intermetallic Rh₈Au (I4/mmm), (001) plane strained biaxially by -3%, remaining dimensions unchanged / r2SCAN (remark: doubtful) / strain energy: 52.27 meV atom⁻¹
Mg₅BeNiS₈ (magnesium beryllium nickel sulfide) (Immm) / PBEsol / atomic volume: 17.1 Å³/atom
NbPtSe2Te2 (P-3m1) / HSE06 / density of electronic states g(E) within roughly 0.2 eV on either side of the Fermi level: 0.333 states/eV per atom
intermetallic Hf₃TaFe₄ (P4/mmm) / HSE06 / calculated VBM–CBM gap: 0.00 eV
ZrV₂Te₄ (zirconium vanadium telluride) (C2/m) / PBEsol / density of electronic states g(E) within roughly 0.2 eV on either side of the Fermi level: 0.872 states/eV per atom / maximum spin magnetic moment on a single atom: 1.615 Bohr magnetons
CdSn₄Se₂Te₃ (R3m) / r2SCAN / formation energy: -0.35 eV per atom
Sn₄S₃SeTe₄ (P3m1) / r2SCAN+rVV10 / formation energy: -0.06 eV per atom
CsAcSe₂ (cesium actinium selenide) (P6₃/mmc) / HSE06 / calculated VBM–CBM gap: 3.33 eV
MnTcF6 (Fm-3m), spins alternating (001) planes / HSE06 / net magnetic moment μ: 0.00 μ_B/atom
intermetallic NiAgIr₆ (P4/mmm) / PET-OMat-S (machine-learned potential) (remark: without LO-TO splitting) / maximum zone-center phonon frequency (no LO-TO splitting): 207 cm⁻¹
C₁₃H₁₆Ru (P2₁2₁2₁), under an applied pressure of 8 GPa / HISS / calculated minimum vertical band gap: 4.566 eV
Al₆N₃As₂P (Cm) / r2SCAN / formation energy: -0.88 eV per atom
PtSSe (I2₁2₁2₁) / PET-OMAD-S (machine-learned potential) / atomic volume: 19.1 Å³/atom
FeNiAs (iron nickel arsenide) (P6̄2m), ↑↑ spin arrangement / WC / net magnetic moment μ: 0.71 μ_B/atom
FeCo4Ni2 (R3m), -1.5% biaxial strain in the (0001) plane / SevenNet-0 (machine-learned potential) / atomic volume: 10.2 Å³/atom
Al₃ScO₆ (aluminum scandium oxide) (R3̄) / PBEsol / ε(0): 34.9
FeAlO₄ (iron aluminum oxide) (P2₁/c) / r2SCAN (remark: not the ground state) / atomic volume: 9.0 Å³/atom
LaPdGa₂Si (lanthanum palladium gallium silicide) (I4mm) / PET-OMat-S (machine-learned potential) / arithmetic mean of the Voigt and Reuss shear moduli: 43.20 GPa / Hill-averaged Young's modulus: 110.8 GPa / C11: 131.5 GPa / C12: 55.41 GPa / C13: 62.65 GPa / C33: 137.2 GPa
C₁₀H₄Cl₅NO₂S (P1̄), uniaxial strain ε = -1% along [001] / rVV10 / average electron effective mass: 4.38 m0
TaNb2Ni2Al7 (Cm), at 8 GPa / PBEsol / density of electronic states g(E) within roughly 0.4 eV on either side of the Fermi level: 0.579 states/eV per atom
zincblende zinc polonide / r2SCAN / density: 7.198 g cm⁻³ / average distance from each atom to its closest neighbor: 2.739 angstrom / lattice parameter along the a axis: 6.326 angstrom / average of the 4 shortest interatomic distances from the Zn site: 2.739 angstrom; vs lab value: density 7.2 g/cm³ (sphalerite), a = 6.309 Å (sphalerite, 298 K)
intermetallic TiAgGa (P6₃/mmc) / r2SCAN / density of electronic states g(E) within roughly 0.2 eV on either side of the Fermi level: 0.870 states/eV per atom
intermetallic Ta₅WCr₄ (P4/mmm), under an applied pressure of 3 GPa / PBEsol / calculated VBM–CBM gap: 0.00 eV
C16H8F6O6S2 (P-1) / RS-DDH / calculated minimum vertical band gap: 4.360 eV
ZrNiGe₄ (zirconium nickel germanide) (P4/mmm) / r2SCAN / density of electronic states g(E) within roughly 0.2 eV on either side of the Fermi level: 0.415 states/eV per atom
In₂CN₂O₂ (P3̄m1) / PBEsol+SOC (remark: doubtful) / reciprocal of the direction-averaged inverse hole effective mass: 1.324 m0
AlBN₂ (P3m1) / PET-OMat-S+D3(BJ) (machine-learned potential) / C44: 126.2 GPa / Voigt-Reuss-Hill Poisson ratio ν_VRH: 0.262 / Vickers hardness HV from an empirical formula: 21.39 GPa / longitudinal sound speed in the polycrystalline material: 11.49 km/s / S-wave velocity of the polycrystalline material: 6.522 km/s / θD from elastic constants: 1070 K
Co₂ZrSi₂ (cobalt zirconium silicide) (I4/mmm), (100) plane strained biaxially by +3%, remaining dimensions unchanged / r2SCAN+rVV10 / density of electronic states g(E) within roughly 0.2 eV on either side of the Fermi level: 0.481 states/eV per atom
krypton (P6₃/mmc), [11̄00] axis strained by +2%, remaining dimensions unchanged / SevenNet-0+D3(BJ) (machine-learned potential) (remark: without LO-TO splitting) / maximum zone-center phonon frequency (no LO-TO splitting): 40 cm⁻¹
thoreaulite (SnTa₂O₆), -3% isotropic strain within the (010) plane / r2SCAN / atomic volume: 12.5 Å³/atom; vs lab value: unstrained SnTa2O6 (Cc): volume 12.85 Å³/atom (diffraction)
ZnCaSiGeN₄ (I4̄), -1% isotropic strain within the (001) plane / HSE06 / lattice parameter along the a axis: 4.814 angstrom / c lattice constant: 8.187 angstrom / density: 4.589 g cm⁻³ / average distance from each atom to its closest neighbor: 1.882 angstrom / shortest Zn–neighbor distance in the first coordination shell: 2.146 angstrom / maximum first-shell bond length around zinc: 2.146 angstrom
C₆H₁₈AlCl₃N₂ (Pnma), uniaxial strain ε = +2% along [100] / r2SCAN+D4 / atomic volume: 10.0 Å³/atom; vs lab value: unstrained C6H18AlCl3N2 (Pnma): volume 10.38 Å³/atom (203 K, diffraction)